crystal & space group & system & theory & volume per atom [Å³ per atom] & experiment \\
\hline
Mg$_{2}$ZnCd$_{2}$O$_{5}$ & Imm2 & - & PBEsol+U & 13 & - \\
MgHfPtZn & F$\bar{4}$3m & -1.5% biaxial strain in the (001) plane & optB86b-vdW & 17 & - \\
TiGaB & P$\bar{6}$m2 & +0.5% biaxial strain in the (0001) plane & r2SCAN meta-GGA & 12 & - \\
MoCuNi2 & I-4m2 & - & BEEF-vdW & 12 & - \\
boron trichloride & P6$_{3}$/m & at 3 GPa & r²SCAN+D3(BJ) & 21 & BCl3 (P63/m) at ambient pressure: volume 26.21 Å³/atom (diffraction) \\
Ta$_{3}$B$_{2}$ & P4/mbm & - & PET-OMAD-S (machine-learned potential) & 12 & - \\
Hf$_{2}$ZrS$_{4}$Te$_{2}$ & P3m1 & at 4 GPa & r²SCAN+D3(BJ) & 23 & - \\
Ti$_{2}$FeCoAl$_{8}$ & I4/mmm & - & AM05 & 14 & - \\
AlIn$_{3}$AsSb$_{3}$ & Pmm2 & - & DFT-LDA & 30 & - \\
IrIn$_{6}$ & P4/mmm & at 2 GPa & MACE-MPA-0 (machine-learned potential) & 24 & - \\
Ga$_{2}$NAs & R3m & - & DFT-LDA & 16 & - \\
In$_{5}$Ga$_{2}$P$_{7}$ & R3m & - & PET-OMAD-S (machine-learned potential) & 24 & - \\